Simulation summary

- Ga$_{3}$B$_{3}$N$_{4}$P$_{2}$ [P3m1], under 3 GPa: LDA density of states within about 0.4 eV of the Fermi energy 0.254 states/eV per atom
- IrPt4Al7 [P2/m], at 8 GPa: PBEsol density of states within about 0.4 eV of the Fermi energy 0.313 states/eV per atom
- simple cubic bismuth: PBE (remark: doubtful) density of states within about 0.4 eV of the Fermi energy 0.638 states/eV per atom, energy difference ΔE with respect to the Cmce phase -23.96 meV atom⁻¹
- Ba3Ag2 [R-3], +2% uniaxial strain along [11-20], other dimensions held: PBEsol density of states within about 0.4 eV of the Fermi energy 0.909 states/eV per atom, strain energy 0.999 meV atom⁻¹, uniaxial stress (+ tensile, − compressive) 0.474 GPa
- Ga$_{5}$AlN$_{5}$As [Cm]: PBEsol density of states within about 0.4 eV of the Fermi energy 0.048 states/eV per atom
- IrCo [R$\bar{3}$m], -2.4% (0001) biaxial strain: PBEsol density of states within about 0.4 eV of the Fermi energy 1.256 states/eV per atom, maximum spin magnetic moment on a single atom 1.358 μB, strain energy 35.36 meV atom⁻¹, direction-averaged in-plane stress σ$_{ip}$ (positive for tension) -19.97 GPa
- Hf$_{2}$S$_{2}$SeTe [Cm], +1.5% [010]/[100] shear strain: r²SCAN+D3(BJ) (remark: doubtful: the cells may differ in a second way, such as a distortion that only some of them made, so their differences needn't come from the stated change) density of states within about 0.4 eV of the Fermi energy 0.135 states/eV per atom, strain energy -0.201 meV atom⁻¹, shear stress 0.171 GPa
- Li$_{9}$Sn$_{4}$ [P6$_{3}$/mmc], -0.8% (0001) biaxial strain: PBE+D3 density of states within about 0.4 eV of the Fermi energy 0.237 states/eV per atom
- CuNi4FeS8 [F-43m], +2% uniaxial strain along [111], other dimensions held: PBEsol density of states within about 0.4 eV of the Fermi energy 0.602 states/eV per atom, strain energy 3.258 meV atom⁻¹, uniaxial stress (+ tensile, − compressive) 3.610 GPa
- NbW3Se8 [Imm2], -4.5% uniaxial strain along [001], other dimensions held: optB88-vdW (remark: doubtful) density of states within about 0.4 eV of the Fermi energy 0.289 states/eV per atom
- Mg2HgIn2Pb [Pm]: PBE density of states within about 0.4 eV of the Fermi energy 0.408 states/eV per atom
- Si$_{3}$C [P3m1]: WC density of states within about 0.4 eV of the Fermi energy 0.188 states/eV per atom
- InAg$_{7}$O$_{4}$ [C2/m], +2.25% (001) biaxial strain: PBE (remark: doubtful: the average over energy may be far from the value at the Fermi level itself, and can even change the other way) density of states within about 0.4 eV of the Fermi energy 0.090 states/eV per atom
- PtNi$_{3}$Ge$_{2}$Si$_{2}$ [Pm], under uniaxial strain of -1% in the [010] direction: PBE density of states within about 0.4 eV of the Fermi energy 0.306 states/eV per atom
- iron(II) oxide [I$\bar{4}$m2], under 3 GPa: MS2 density of states within about 0.4 eV of the Fermi energy 0.397 states/eV per atom, maximum spin magnetic moment on a single atom 2.935 μB [experimental value: FeO (Fm-3m): ordered moment 4.03 μB (for Fe, for the composition Fe₀.₉₉O, at 8 K, by neutron diffraction, on a powder)]
- FeTaO2Se2 [P2/m], -0.75% uniaxial strain along [001]: AM05 density of states within about 0.4 eV of the Fermi energy 0.522 states/eV per atom, maximum spin magnetic moment on a single atom 3.122 μB